First-principles data

Formula & Space group & System & expt. & Method & Volume [A^3/atom] \\
\hline
alpha-NbPd3 & - & - & volume 15.01 Å³/atom (diffraction) & r2SCAN meta-GGA & 15.3 \\
O2SrZn & No. 166 & +2% biaxial strain in the (10-10) plane & unstrained O2SrZn (Pnma): volume 13.90 Å³/atom (diffraction) & r2SCAN meta-GGA & 19.2 \\
ordered W0.25Mo0.75O2 & No. 71 & - & - & r2SCAN meta-GGA & 11.1 \\
ZrAg3 & Pm-3m & - & - & r2SCAN meta-GGA & 19.0 \\